DFT results

Mg₂PtAg₃O₆, (010)-oriented film, ~14 Å slab cut parallel to the {11-20} planes of the hexagonal parent structure; HISS; computed band gap 0.0 eV
Mg₃PdZn, (110)-oriented film, ~9 Å thick, indexed on the ordered crystal's axes, outermost Mg replaced by In; LDA; computed band gap 0.0 eV
HfTi₂Se, (110)-oriented film, ~10 Å thick, indexed on the ordered crystal's axes, outermost Ti replaced by Mo; HISS; computed band gap 0.0 eV
Ca₄Zn₃In(100) surface (I4/mmm), 10.4 Å thin film; LDA; computed band gap 0.0 eV
Y₃Au₂Zn₃(010) surface (Cmcm), 10.3 Å thin film; HSE06; computed band gap 0.0 eV
L21 TaNi₂Al(110) surface, 10.5 Å thin film; r2SCAN+rVV10; computed band gap 0.0 eV [experiment: bulk TaNi2Al (Heusler, Fm-3m): band gap = 0 eV (a metal, no gap)]
ZrSbSe (Immm); HSE06; computed band gap 0.0 eV
perovskite gadolinium nickelate (Pnma); HSE06; computed band gap 0.0 eV
Rb₄GaI₅(100) surface (I4), 11.2 Å thin film; WC; computed band gap 3.4 eV
PdAu₆In₂(010) surface (C2/m), 4.1 Å thin film; PBEsol; computed band gap 0.0 eV
Cd2STe (Pmc21), (010) surface, 15.0 Å film; r2SCAN; computed band gap 1.1 eV
MnFeAl2, (110) film, about 8 Å thick, with Ru for the outermost Fe; BEEF-vdW; computed band gap 0.0 eV
Cr₂ZrS₄ (C2/m); PBEsol; computed band gap 0.0 eV
NiGeP₃(010) surface (Cc), 5.3 Å thin film; HISS; computed band gap 0.0 eV
Hg₃STe₂(010) surface (Cmc2₁), 11.5 Å thin film; TASK; computed band gap 1.0 eV
Ta₂WMo₈(001) surface (C2/m), 20.5 Å thin film; SG4; computed band gap 0.0 eV
CaAg₃Ga₃(010) surface (P2₁/m), 4.4 Å thin film; HSE06; computed band gap 0.0 eV
B19 MoRh (Pmma), (001) surface, 9.6 Å film; HSE06; computed band gap 0.0 eV [experiment: bulk MoRh (phase not stated): band gap = 0 eV (a metal, no gap)]
Y3PdCu2 (P4/mmm), (101) surface, 9.8 Å film; HISS; computed band gap 0.0 eV
ordered Hg₀.₂Zn₀.₈Te(100) surface (I4̄m2), 4.4 Å thin film; HSEsol; computed band gap 2.5 eV
MgPt₂Al(110) surface (P4/mmm), 10.2 Å thin film; HSE06; computed band gap 0.0 eV
Bi₃Te₄ (Cmmm); HSE06; computed band gap 0.0 eV
Zr2Al3, (110) film, about 9 Å thick ({210} on the underlying cubic axes), with Ga for the outermost Al; HSE06; computed band gap 0.0 eV
Nb3SBr7 (P3m1); r2SCAN+D3(BJ); computed band gap 1.0 eV
YPo(001) surface (Fm3̄m), 9.4 Å thin film; TM; computed band gap 0.0 eV
YAuBi₂, (101)-oriented film, film thickness ca. 8 Å, Miller indices {112} referred to the underlying tetragonal lattice; HSE06; computed band gap 0.0 eV
Ti₅In₄(110) surface (I4/mmm), 7.1 Å thin film; r2SCAN; computed band gap 0.0 eV
Sr2V2O7 (C2/m), (110) surface, 11.8 Å film; HISS+SOC; computed band gap 5.9 eV [experiment: bulk Sr2V2O7 (P-1): band gap = 2.97 eV (powder, UV-visible absorption edge)]
SrPdAuAs₂, (100)-oriented film, ~9 Å thick, indexed on the ordered crystal's axes, outermost Au replaced by Cd; HSE06; computed band gap 0.0 eV
Ti₅Mo(110) surface (P1̄), 7.9 Å thin film; HSEsol; computed band gap 0.0 eV
ScPO₃ (R3m); HSE06; computed band gap 5.0 eV
ordered InP₀.₅As₀.₅(010) surface (Pmc2₁), 14.6 Å thin film; HSE06; computed band gap 1.3 eV